DFT results

* Au3Ag3Sb2 [P-6m2, #187]: PET-OMat-S (machine-learned potential) C44 17.27 GPa
* ordered Li3Cd0.5Zn0.5 [R-3m, #166]: MACE-MPA-0 (machine-learned potential) (remark: without LO-TO splitting) top zone-centre optical mode 343 cm⁻¹
* tetragonal YOCl: revTPSS calculated band gap 5.2 eV
* Ga3AlB2N6 [Cm, #8]: LDA calculated band gap 2.9 eV
* ordered W0.5Mo0.5O3 [Pmm2, #25]: PET-OMat-S (machine-learned potential) softest optical mode frequency at q = 0 (negative if unstable) -278.2 cm⁻¹
* CsBiO2 [P4mm, #99]: rSCAN calculated E_g^dir 2.053 eV
* Ta2MoN3 [P-6]: vdW-DF2 DOS near E_F (about ±0.2 eV) 0.484 states/eV per atom
* Zr6GaSn [P-6m2, #187]: PBE (remark: doubtful) DOS near E_F (about ±0.2 eV) 0.652 states/eV per atom
* cubic perovskite BaNbO3 [Pm-3m]: MACE-MPA-0 (machine-learned potential) V/N 14 Å³ per atom [measured: volume 13.18 Å³/atom (diffraction)]
* YGaN2 [P-4m2, #115]: SevenNet-0 (machine-learned potential) E_form -0.8 eV per atom
* Ba2TiZrO6 [P4/mmm, #123], +2% [100] uniaxial strain, lateral dimensions fixed: LAK direction-averaged hole mass m_h (harmonic mean) 1.405 m_e
* Y2CaS4 [Fd-3m, #227]: PBEsol (remark: doubtful) direction-averaged hole mass m_h (harmonic mean) 0.838 m_e